Simulation summary

Calculations on TeClF5 (Pmn21) with r2SCAN+D4 yield an energy of formation of -1.9 eV/atom.

With DFT (PBE), we obtain for orthorhombic AlHN₂Si (Pca2₁, No. 29) a density of 2.22 g/cm³, an energy above competing phases of 40 meV/atom and a cohesive energy of 5.04 eV/atom.

Calculations on tetragonal Al₄CoGaZr (I4mm, No. 107) with r2SCAN meta-GGA yield an energy of formation of -0.4 eV/atom.

With r2SCAN meta-GGA, we obtain for LiOsWO6 (P42nm) a largest atomic moment of 1.17 μB, a magnetisation of 0.00 T and a lead of parallel spins over the best other order of -138.2 meV per magnetic atom.

Calculations on rock-salt YBi (Fm-3m) with HSE06 hybrid DFT yield a calculated band gap of 0.0 eV. Experiment gives it a band gap of 0 eV (metallic, no gap).

Calculations on TlBaBr3 (Pnma) with r2SCAN+rVV10 yield an energy of formation of -1.9 eV/atom.

With r2SCAN+rVV10, we obtain for orthorhombic AuNaS (Cmcm, No. 63) a volume of 22 Å³/atom.

Calculations on hexagonal Ga₃Ti₅ (P6₃/mcm, No. 193) with DFT (PBE) yield a volume of 17 Å³/atom. In the lab, it shows a volume of 16.55 Å³/atom (diffraction).

With PBEsol+U+V, we obtain for monoclinic FeNaO₆Te₂ (P2₁/c, No. 14) (element: Fe) a mean U by linear response of 6.31 eV, a mean V to the ligands by linear response of 1.10 eV and a d share of the valence-band top by PBEsol+U+V of 3 %.

With r2SCAN meta-GGA, we obtain for hexagonal AgGeSr (P6̄m2, No. 187) a shear modulus of 25 GPa and a Young's modulus of 63 GPa.

Calculations on monoclinic B₂F₂O₃Pb (P2₁, No. 4) with r2SCAN+rVV10 yield a shear modulus of 65 GPa and a Young's modulus of 160 GPa.

With RPBE against the same mixture, we obtain for orthorhombic B₄Co₅U₂ (Fmmm, No. 69) (compare: mixture) an energy in RPBE above the mixture of its competing phases of 54 meV per atom.